## Cu2Ag7 [P-31m, no. 162]
DFT-PBEsol results
bulk modulus: 126 GPa

## Nb3V5Pd [Imm2]
WC results
remark: doubtful: it includes the strain energy of another functional's geometry
energy of mixing from Nb8Pd and V8Pd in the I4/mmm structure: 56.34 meV/atom

## Hf4S4Te3Se, sheet
DFT-HSE06 results
remark: doubtful: it includes the strain energy of another functional's geometry
energy of mixing from HfSTe and HfSSe as such sheets: 1.653 meV/atom

## IrSi [P21/c], (010) surface, 6.8 Å film
DFT-r2SCAN results
surface energy: 2.10 J/m2

## Co4Pd3Pt3Ni2 [P1, no. 1]
DFT-r2SCAN results
net magnetic moment: 0.97 μB/atom

## NaZnAsO4 (sodium zinc arsenate) [I-4, no. 82]
DFT (LDA) results
remark: doubtful
hole mass (harmonic mean over directions): 2.992 m_e

## (100) YRh2Zn4 surface [P42/mnm, no. 136], 11.0 Å slab
DFT-r2SCAN results
calculated band gap: 0.00 eV

## Cd3Zn2Te5 [Cm], (010) surface, 8.9 Å film
DFT-PBEsol results
surface energy: 0.27 J/m2

## ordered GeS0.25Se0.75 [Pm, no. 6]
DFT-HSE06 results
calculated widest gap near the Fermi level: 1.464 eV
calculated gap between filled and empty levels: 1.464 eV
experiment: GeS0.25Se0.75 (alloy, Pnma): band gap = 1.27 eV (nanostructure, diffuse reflectance)

## Mg3Y3PtSi2 [P-62m]
DFT-PBEsol results
lowest optical phonon at the zone centre (negative if imaginary): 96.28 cm⁻¹

## Sr2PbO4-type cadmium stannate, Ge-on-Cd substitution, 12.5% Ge doping
DFT-HSE06 results
lattice constant a: 5.683 Å
lattice constant b: 9.829 Å
lattice constant c: 3.201 Å
mean distance from the doped site to its 6 nearest neighbours: 2.416 Å
change in volume per atom: 0.807 %

## Pd9GaSn2 [I4mm, no. 107]
DFT-r2SCAN results
density of states within about 0.4 eV of the Fermi level: 0.378 states/eV per atom

## RhAsS [P213], (001) surface, 14.4 Å film
DFT-PBEsol results
calculated smallest direct gap: 0.364 eV

## Sn2ZrF8 [C2/m], Bi substituting for Sn, 1 in 6
DFT-PBEsol results
remark: doubtful: differences from other cells or methods may come from unequal k-meshes, smearings or other settings
largest spin moment on one atom: 0.980 μB

## NaIn2GaF6 [Fm-3m]
DFT (LDA) results
calculated widest gap near the Fermi level: 3.063 eV
calculated gap between filled and empty levels: 3.063 eV

## SrCaZn2Si2 [P-3m1], neutral Ca-on-Zn antisite, 24-atom cell
r2SCAN+SOC results
remark: doubtful: the average over energy may be far from the value at the Fermi level itself, and can even change the other way
density of states within about 0.4 eV of the Fermi level: 0.273 states/eV per atom

## Rh3Pt5 [I4/mmm, no. 139], neutral Pt vacancy (next to 6 Pt and 6 Rh), Rh-rich limit, 32-atom supercell
N12 results
remark: doubtful: it includes the strain energy of another functional's geometry
formation energy: 1.65 eV

## TaW3S2Se6 [Pm, no. 6]
DFT-r2SCAN results
density of states within about 0.4 eV of the Fermi level: 0.241 states/eV per atom

## W2SeTe3 [P-6m2], neutral Se-on-Te antisite (site 2 of 3), 48-atom cell, from the pure elements
DFT-HSE06 results
remark: doubtful: it includes the strain energy of another functional's geometry
formation energy: -0.73 eV

## Mg3Zn8Al [R3m], Ca substituting for Mg (next to 1 Al, 3 Mg and 12 Zn), 16.7% Ca
DFT-r2SCAN results
density of states within about 0.4 eV of the Fermi level: 0.302 states/eV per atom

## (110) SrMnZrN3 surface [P21/m, no. 11], 9.0 Å slab
DFT-PBEsol results
surface energy: 1.10 J/m2

## (100) YFePdSi2 surface [I-4m2, no. 119], 5.9 Å slab
DFT-r2SCAN results
remark: doubtful
work function: 4.17 eV

## ordered Sn0.375Si0.625 [I-42m, no. 121], Bi-on-Sn substitution (site 2 of 2), 1 of 15 replaced
DFT-HSE06 results
calculated widest gap near the Fermi level: 0.800 eV
calculated gap between filled and empty levels: 0.000 eV

## Ti3MoCo2Si3 [Amm2], (010) surface, 5.4 Å film
DFT-r2SCAN results
density of states within about 0.2 eV of the Fermi level: 0.617 states/eV per atom
spin polarisation near the Fermi level: 19.04 %
largest spin moment on one atom: 1.581 μB